Simulation summary

PBE gives InAl4GaN6 [Pm] a density of 4.476 g/cm³, a mean distance to the nearest neighbour of 1.924 Å, a lattice constant a of 5.553 Å, a lattice constant b of 3.201 Å, a lattice constant c of 7.859 Å and a β of the conventional cell of 90.10 °.
r²SCAN gives NaLiTaNbO6 [R3] a density of 5.869 g/cm³, a mean distance to the nearest neighbour of 1.966 Å, a lattice constant a of 5.326 Å, a lattice constant c of 13.81 Å, a mean distance from Li to its 6 nearest neighbours of 2.202 Å and a mean distance from Na to its 6 nearest neighbours of 2.387 Å.
PBEsol gives SnSi2HfO8 [Pmmm] a density of 6.593 g/cm³, a mean distance to the nearest neighbour of 1.850 Å, a lattice constant a of 2.956 Å, a lattice constant b of 6.324 Å, a lattice constant c of 6.485 Å and a mean distance from Sn to its 6 nearest neighbours of 2.044 Å.
PBE predicts that RbAlHf2S6 [P4/mmm] has a density of 4.263 g/cm³, a mean distance to the nearest neighbour of 2.516 Å, a lattice constant a of 7.216 Å, a lattice constant c of 4.950 Å and a mean distance from S to its nearest neighbour of 2.379 Å.
PBE predicts that Si2SnGe [P4/mmm] has a density of 5.019 g/cm³, a mean distance to the nearest neighbour of 2.723 Å, a mean distance from Sn to its 6 nearest neighbours of 2.736 Å and a mean distance from Ge to its 6 nearest neighbours of 2.736 Å.
PBEsol predicts that CdHg7Zn2Te10 [P1] has a density of 7.326 g/cm³, a mean distance to the nearest neighbour of 2.745 Å, a lattice constant a of 7.868 Å, a lattice constant b of 9.064 Å, a lattice constant c of 10.18 Å and a mean distance from Cd to its 4 nearest neighbours of 2.809 Å.
PBE predicts that Zr2TiWSi8 [C222] has a density of 5.814 g/cm³, a mean distance to the nearest neighbour of 2.581 Å, a lattice constant a of 8.470 Å, a lattice constant b of 8.756 Å, a lattice constant c of 4.920 Å and a mean distance from Zr to its 14 nearest neighbours of 2.906 Å.
PBE+D3(BJ) predicts that ZrS3 [P21/m] has a density of 3.844 g/cm³, a mean distance to the nearest neighbour of 2.338 Å, a lattice constant a of 5.084 Å, a lattice constant b of 3.609 Å, a lattice constant c of 8.891 Å and a β of the conventional cell of 97.02 °. In experiments on ZrS3 (P21/m), the density is 3.82 g/cm³ and a = 5.124, b = 3.624, c = 8.98 Å (diffraction, on the paper's own axes).
PBE gives CoNi2PdGe2Si2 [Pm] a density of 7.394 g/cm³, a mean distance to the nearest neighbour of 2.337 Å, a lattice constant a of 5.441 Å, a lattice constant b of 3.349 Å, a lattice constant c of 5.968 Å and a β of the conventional cell of 90.41 °.
PBEsol gives InGa2Al3P3As3 [Cm] a density of 4.050 g/cm³, a mean distance to the nearest neighbour of 2.400 Å, a lattice constant a of 6.899 Å, a lattice constant b of 11.95 Å, a lattice constant c of 6.886 Å and a β of the conventional cell of 109.5 °.
PBEsol gives Rb2ScTlCl6 [Fm-3m] a density of 3.263 g/cm³, a mean distance to the nearest neighbour of 2.793 Å, a lattice constant a of 10.88 Å and a mean distance from Rb to its 12 nearest neighbours of 3.856 Å.
PBEsol gives BaSrTe2O6 [Pm] a density of 5.579 g/cm³, a mean distance to the nearest neighbour of 2.043 Å, a lattice constant b of 5.878 Å, a lattice constant c of 6.924 Å, a β of the conventional cell of 106.1 ° and a mean distance from Ba to its 7 nearest neighbours of 2.753 Å.